First-principles data

The (11-20) surface of Ru5Co3 in P3m1 (5.3 Å film) was studied in DFT (PBEsol), where its surface formation energy equals 3.4 J m-2. AlGaPbBr6 in No. 146 was studied in MACE-MPA-0+D3(BJ) (machine-learned potential), where its formation energy per atom equals -1.1 eV/atom. Z-phase NbCrN was studied in r2SCAN+SOC, where its density of electronic states g(E) within roughly 0.4 eV on either side of the Fermi level equals 0.366 states/eV per atom. The Zn_Al defect (next to 1 As and 3 P) in Ga3Al3P5As in No. 3 (site fraction 1/6) was studied in DFT-LDA (remark: doubtful: it includes the strain energy of another functional's geometry), where its substitution energy equals 1.4 eV. A two-dimensional crystal of HfSn3S4Se4 in No. 8 (thickness of 2 layers) was studied in MACE-MPA-0+D3(BJ) (machine-learned potential), where its energy of cleavage equals 0.4 J m-2. In the lab, undoped ZrO2 (tetragonal, P42/nmc) shows a band gap of 5.8 eV. The Ag_Zr defect in tetragonal ZrO2 (25% Ag-doped) was studied in DFT (PBEsol), where its calculated largest eigenvalue gap in the neighborhood of the Fermi level equals 2.190 eV and its calculated energy of the lowest unoccupied state relative to the highest occupied state equals 0.000 eV. Within DFT (PBEsol), a (001) slab of PdAu3Sn6 in No. 14 (film thickness 4.8 Å) is found to have a density of electronic states g(E) within roughly 0.2 eV on either side of the Fermi level of 0.409 states/eV per atom. Within r2SCAN+D3(BJ), the Li_Cd defect in double perovskite Ba2CdWO6 (site fraction 1/4) is found to have a maximum local spin moment of 0.046 μB. Within r2SCAN meta-GGA, the (110) surface of CdSn3Te4 in P4/mmm (15.5 Å film) (remark: doubtful: the k-mesh, or the interpolation on it, may be too coarse) is found to have a density of electronic states g(E) within roughly 0.2 eV on either side of the Fermi level of 0.139 states/eV per atom. Within HSE06 hybrid DFT, the neutral V_Ta defect in TaCu3Zn2 in No. 123 (pure-element reservoirs, 24-atom supercell) (remark: doubtful: it includes the strain energy of another functional's geometry) is found to have a ΔE_f of 2.5 eV. Experiment gives BeSe (F-43m) a bulk modulus of 92.2 GPa (zinc blende (B3), powder, 300 K). Within DFT (PBEsol), zinc-blende BeSe in F-43m is found to have a bulk elastic modulus of 79 GPa. CsMgBi in No. 129 was studied in DFT (PBEsol) (remark: without LO-TO splitting), where its top zone-centre optical mode equals 237 cm-1. Within HSE06 hybrid DFT, the I_Te defect in LuAgTe2 in No. 164 (site fraction 1/18) is found to have a calculated largest eigenvalue gap in the neighborhood of the Fermi level of 1.368 eV and a calculated energy of the lowest unoccupied state relative to the highest occupied state of 0.000 eV. Al3GaSe3S2 in No. 8 was studied in DFT (PBEsol), where its volume per atom equals 20 Å³/atom. A (11-20) slab of Ti4C2GeSn in No. 187 (film thickness 6.2 Å) was studied in vdW-DF, where its calculated energy gap equals 0.0 eV. Within DFT (PBEsol), the (001) surface of Mn2VS4 in C2/m (10.4 Å film) is found to have a mean distance to the closest neighbouring atom of 2.223 Å, a slab thickness between the outermost nuclei of 9.742 Å and a minimum nearest-neighbour distance of 2.147 Å.